First-principles data

- IrO4Ru (Cmmm, no. 65): LAK cell volume per atom 11 Å^3/atom
- Cu3Ru (Pm-3m, no. 221): PBEsol cell volume per atom 12 Å^3/atom
- BrClH4MnO2 (Cm, no. 8): PBE cell volume per atom 15 Å^3/atom
- L12 trinickel aluminide: SevenNet-l3i5 (machine-learned potential) cell volume per atom 11 Å^3/atom
- FeCo2NiB2 (Fmm2): PBEsol cell volume per atom 9 Å^3/atom
- ilmenite-type LiTaO3 (R-3): PBE cell volume per atom 12 Å^3/atom [lab value: LiTaO3 (R3c): volume = 10.57 Å³/atom (293 K, diffraction)]
- Co3AlFe2 (P-3m1): WC cell volume per atom 11 Å^3/atom
- Cs2KScH6 (Fm-3m): MACE-MPA-0 (machine-learned potential) cell volume per atom 20 Å^3/atom